First-principles data

DFT-PBEsol predicts that K4BeP2 [R-3m] has a density of 1.721 g/cm³, a mean distance to the nearest neighbour of 2.720 Å, a lattice constant a of 5.513 Å, a lattice constant c of 25.01 Å and a mean distance from the Be site to its 2 nearest neighbours of 1.990 Å. When it is measured, a = 5.588, c = 25.132 Å.

GW (G0W0 from LDA) gives AgTaO3 [Pm-3m] a computed band gap of 2.94 eV.

GFN1-xTB (tight binding) predicts that rhombohedral CSi13 [R3, rhombohedral] has a computed smallest direct gap of 1.055 eV.

PBE+U predicts that hexagonal SrGdSi4N7 [P6_3mc, hexagonal] has a lattice constant a of 6.090 Å and a lattice constant c of 9.944 Å.

DFT (LDA) gives wurtzite indium arsenide [P6_3mc, hexagonal] (remark: doubtful) a shear modulus (Hill average) of 26.37 GPa, a Young's modulus (Hill average) of 68.91 GPa, an elastic constant C11 of 97.08 GPa, an elastic constant C12 of 46.65 GPa, an elastic constant C13 of 32.83 GPa and an elastic constant C33 of 116.2 GPa. When InAs (F-43m) is measured, the shear modulus is 29.5 GPa (isotropic average of measured elastic constants) and the Young's modulus is 74 GPa.

B3LYP gives Cd2SiGeAs4 [I-4] a computed smallest direct gap of 1.125 eV.

PBEsol+D3 predicts that Cd2HgSeTe2 [I-4m2] has a formation energy of -0.27 eV per atom.

AM05 predicts that orthorhombic TiSi2O6 [C222, orthorhombic] (using the SnSi2O6 cell parameters) has a mean electron effective mass of 2.98 electron masses.

r2SCAN+D4 gives a 2D sheet of indium monoselenide (+1% equibiaxial in-plane strain) an energy relative to the unstrained cell of 1.482 meV/atom and a mean in-plane stress, positive in tension of 0.728 N/m.

PBE+D3(BJ) gives orthorhombic Sn3CdO4 [Amm2, orthorhombic] (using the Sn3ZnO4 cell parameters) a mean distance to the nearest neighbour of 2.191 Å and a mean distance from the Cd site to its 4 nearest neighbours of 2.279 Å.

DFT-PBEsol predicts that rhombohedral barium titanate has a volume of 13.0 Å³ per atom. When it is measured, the volume is 12.84 Å³/atom (diffraction).

DFT (LDA) gives tetragonal Fe2Co3Ag3 [P4mm, tetragonal] (under uniaxial strain of +1.5% in the [001] direction) a net magnetic moment of 1.22 μB per atom.